formula & space group & case & observed & method & volume [Å³/atom] \\
\hline
ordered PbSe₀.₅Te₀.₅ & Pmc2₁ & - & - & PET-OMat-S (machine-learned potential) & 40 \\
beta-Sn & I41/amd & -0.5% uniaxial strain along [001] & unstrained Sn (I41/amd): volume = 27.05 Å³/atom (diffraction) & r2SCAN-L & 28 \\